Computed values

At the PET-OMat-S (machine-learned potential) level, the (110) surface of fluorite-type CoSi2 (Fm-3m) (3.8 Å film) shows a surface energy of 1.59 J/m².
According to PBE+D3(BJ), an I(Te) center in WSTe (P-3m1) (-2.25% biaxial strain in the (0001) plane (indexed on the ordered cell), 1 in 8) (remark: doubtful) has a mean distance from the doped site to its 3 nearest neighbours of 2.775 Å.
At the DFT (PBE) level, the (010) FeLa2O2S2 surface (C2/m) (5.8 Å thick film) shows a calculated band gap of 0.00 eV.
According to DFT (PBEsol), the (100) Lu2Si3N4O3 surface (P-421m) (3.8 Å thick film) (remark: doubtful: it includes the strain energy of another functional's geometry) has a surface energy of 1.76 J/m².
According to DFT (PBE), the (11-20) surface of ScCdInO4 (R3m) (5.1 Å film) has an ionization energy of 5.06 eV.
According to DFT (PBEsol), the (010) surface of CdZnO2 (Pmc21) (12.0 Å film) has a surface energy of 0.86 J/m².
At the PET-OMat-S+D3(BJ) (machine-learned potential) level, TeSe11 (C2) shows a volume of 25.7 Å³ per atom.
According to MACE-MPA-0+D3(BJ) (machine-learned potential), a two-dimensional crystal of 3R-MoSSe (1-layer-thick film) has a cleavage energy of 0.55 J/m².
At the DFT (PBE) level, Ga2AlN3 (P-3m1) shows a calculated smallest direct gap of 2.388 eV. As measured, Ga2AlN3 (alloy, P63mc) has a band gap of 4.09 eV (film, photoluminescence peak).
At the PBE+D3(BJ) level, a two-dimensional crystal of Ga6Te3Se2S (remark: doubtful: it includes the strain energy of another functional's geometry) shows an energy of mixing from Ga2TeSe and Ga2TeS as such sheets of -1.812 meV/atom.
At the DFT (r2SCAN) level, AlPS4 (I-4) shows a lattice constant a of 5.590 Å and a lattice constant c of 8.709 Å.
At the DFT (PBE) level, the (010) Mo2NbTi surface (Imm2) (4.5 Å thick film) shows a work function of 4.32 eV.
According to DFT (r2SCAN), Si2GeO6 (C222) (remark: doubtful: it includes the strain energy of another functional's geometry) has an energy of mixing from SiO2 and GeO2 in the P6222 structure of 3.434 meV/atom.
At the HSE06@PBE level, the (11-20) surface of Li2TaSbO6 (R-3) (5.2 Å film) shows a calculated band gap of 4.18 eV.
According to DFT (LDA), Cs4BaNa7 (P-3m1) has a formation energy of 0.02 eV per atom.
According to EAM (force field), the (10-10) FeNi surface (R-3m) (5.7 Å thick film) has a surface energy of 1.78 J/m².